Calculated properties

[SOGGA11] SrBe2P2 [I4/mmm]: CBM effective mass = 0.29 m0
[BEEF-vdW] K3Tl2InI6 [Cm]: CBM effective mass = 0.39 m0
[PET-MAD-S 1.6+D3(BJ) (machine-learned potential)] KCuCl2 [I-42d] (remark: doubtful: it relaxed to a cell whose proportions differ from the given one's by over 8%; without LO-TO splitting): highest Γ-point phonon frequency = 265 1/cm
[WC] LaMg2Zn2 [C2/m]: volume = 22.6 A^3/atom
[PBEsol] Ba2YAgO4 [P4/mmm]: hole eff. mass (directional harmonic avg.) = 0.811 m0
[PET-OMat-S (machine-learned potential)] TaPt8 [I4/mmm], -1.6% uniaxial strain along [100]: lowest Γ-point phonon frequency excluding acoustic modes (imaginary reported as negative) = 95.62 1/cm
[r2SCAN] In2Ga2Al2Sb5As [P1]: volume = 29.8 A^3/atom
[r2SCAN] Ca2H3Cl [P-3m1]: highest zone-center phonon frequency of the computed cell = 1173 1/cm
[HSE06] ScGaAlN3 [Imm2], -3% (001) biaxial strain, out-of-plane dimension fixed: calculated energy gap = 2.74 eV
[PET-OMat-S (machine-learned potential)] Al2In2NP3 [Cm]: highest zone-center phonon frequency of the computed cell = 464.0 1/cm, ΔE_mix vs. Cm In4NP3 and Cm Al4NP3 = 47.30 meV per atom
[Hartree-Fock] Ba2CrTaO6 [Fm-3m] (remark: not the ground state): highest zone-center phonon frequency of the computed cell = 858.3 1/cm, maximum site-projected spin moment = 2.776 μB
[SevenNet-0 (machine-learned potential)] GeTiO4 [Cc], +2% (100) biaxial strain, out-of-plane dimension fixed (remark: without LO-TO splitting): highest Γ-point phonon frequency = 985 1/cm
[LDA] titanium monofluoride (TiF) [R-3m], (0001) in-plane biaxial strain of -1%: density of states within about 0.2 eV of the Fermi energy = 0.330 states/eV per atom, ⟨v_F⟩ = 1.837 10⁵ m/s
[r2SCAN] HfPdCuIn [F-43m] (remark: without LO-TO splitting): highest Γ-point phonon frequency = 160 1/cm
[PBEsol] Ga7PAs6 [R3m]: volume = 22.3 A^3/atom
[r2SCAN] BaMg2Zn2 [I4/mmm]: ρ_ab (phonon-limited, 300 K) = 21.80 uOhm cm, phonon-limited electrical resistivity ρ_c at 300 K = 26.91 uOhm cm, electron-phonon coupling constant λ = 0.544, electron mean free path at 300 K = 5.648 nm
[PBEsol] Hf3VPt4 [I4mm]: heat of formation = -0.72 eV atom⁻¹
[PBEsol] MgZn3Se3Te [P3m1], (11-20) in-plane biaxial strain of -0.5% (remark: without LO-TO splitting): highest Γ-point phonon frequency = 304 1/cm
[MACE-MPA-0 (machine-learned potential)] B20 PtAl [P213], +1.2% uniaxial strain along [111] (remark: without LO-TO splitting): highest Γ-point phonon frequency = 302 1/cm
[LDA] WSnS2Se2 [P-3m1], lattice parameters set to VSnS2Se2 values: density of states within about 0.2 eV of the Fermi energy = 0.263 states/eV per atom
[r2SCAN] In2AlSb3 [Cm]: highest zone-center phonon frequency of the computed cell = 300.6 1/cm
[PBEsol] Y2PdZnAl4 [Amm2]: bulk modulus K = 95 GPa
[PBEsol] InAl3P3Sb [Pmm2], lattice parameters set to GaAl3P3Sb values: calculated E_g^dir = 0.839 eV
[r2SCAN] sodium nickelate (NaNiO2) [P21/c], +4.5% [100]/[010] shear strain: maximum site-projected spin moment = 0.865 μB, strain energy per atom = 3.878 meV per atom, τ = 2.821 GPa; vs lab value: unstrained NaNiO2 (monoclinic Jahn-Teller distorted layered structure, C2/m): ordered moment = 1 μB (powder, for Ni, neutron diffraction)